Within SevenNet-0 (machine-learned potential), Nb₃O₈Zr (Pmm2) is found to have a volume of 19.4 A^3/atom.

Within PBE, Co₃Ni₂Si₁₀ (C2/m) (-2% uniaxial strain along [001]) is found to have a calculated VBM–CBM gap of 0.00 eV.

Within optB88-vdW, O₆Sn₂TaTi (Pmm2) (-1% biaxial strain in the (001) plane) is found to have a near-Fermi-level density of states (DOS, window half-width ≈ 0.2 eV) of 0.370 states/eV per atom, a ΔE vs. the undeformed cell of 3.525 meV atom⁻¹ and an average in-plane stress (tensile positive) of -1.353 GPa.

Within PBEsol, cubic aluminum antimonide is found to have a ρ of 4.209 g cm⁻³, a nearest-neighbor distance averaged over all atoms of 2.671 Å, a unit-cell edge length a of 6.168 Å and a shortest distance between aluminum and a neighbouring atom of 2.671 Å. Experiment gives AlSb (F-43m) a density of 4.25 g/cm³ (zincblende) and a = 6.136 Å (zincblende, 298 K).

PbSSeSn (R3m) was studied in WC, where its volume equals 33.3 A^3/atom.

PSbScTa (P6̄m2) (-2.4% uniaxial strain along [1-100]) was studied in PBEsol, where its near-Fermi-level density of states (DOS, window half-width ≈ 0.2 eV) equals 0.390 states/eV per atom, its ΔE vs. the undeformed cell equals 3.723 meV atom⁻¹ and its uniaxial stress σ (positive in tension) equals -2.607 GPa.

L10 PdPt (P4/mmm) (+1.5% biaxial strain in the (001) plane) was studied in r²SCAN, where its near-Fermi-level density of states (DOS, window half-width ≈ 0.2 eV) equals 1.737 states/eV per atom and its Fermi velocity averaged over the Fermi surface equals 3.358 10⁵ m/s.

bismuth (Bi) (P4/nmm) (at 3 GPa) was studied in revPBE, where its calculated VBM–CBM gap equals 0.00 eV. Experiment gives Bi (phase not stated) a band gap of 0.8 eV (monolayer, planar honeycomb bonded to SiC(0001), topologically nontrivial gap).

Within RPBE, hexagonal Laves phase Fe₂Ti (-0.8% biaxial strain in the (0001) plane) (remark: doubtful) is found to have a volume of 13.1 A^3/atom. Measurements on unstrained Fe2Ti (P63/mmc) find a volume of 13.00 Å³/atom (diffraction).

Within PBEsol, Co₂PtRh (P2/m) is found to have a calculated VBM–CBM gap of 0.00 eV.

Within PBE, In2HfZrSi2 (P-3m1) is found to have a volume of 19.5 A^3/atom.

Hg3Zn3S5Se (P3m1) (-2% biaxial strain in the (0001) plane) was studied in Stillinger-Weber (force field), where its ΔE vs. the undeformed cell equals 7.042 meV atom⁻¹ and its average in-plane stress (tensile positive) equals -2.403 GPa.

hcp cesium was studied in PBE, where its near-Fermi-level density of states (DOS, window half-width ≈ 0.2 eV) equals 1.269 states/eV per atom and its Fermi velocity averaged over the Fermi surface equals 5.260 10⁵ m/s.

gamma-silicon nitride (at 15 GPa) was studied in LDA (remark: doubtful: it includes the strain energy of another functional's geometry), where its ΔH relative to P63/m equals -114.2 meV atom⁻¹.

Sc2InGaO6 (R3) (+2% biaxial strain in the (11-20) plane) was studied in MACE-MPA-0 (machine-learned potential), where its ΔE vs. the undeformed cell equals 7.249 meV atom⁻¹ and its average in-plane stress (tensile positive) equals 4.778 GPa.

Within RPBE, BaOPbS (R3m) (+2% uniaxial strain along [0001]) is found to have a ΔE vs. the undeformed cell of 1.736 meV atom⁻¹ and a uniaxial stress σ (positive in tension) of 1.042 GPa.